Calculated properties

With MACE-MPA-0 (machine-learned potential), we obtain for SbNbO4 (#15) a cell volume per atom of 13.7 A^3/atom. Measurements on SbNbO4 (Pna21) find a volume of 13.47 Å³/atom (diffraction).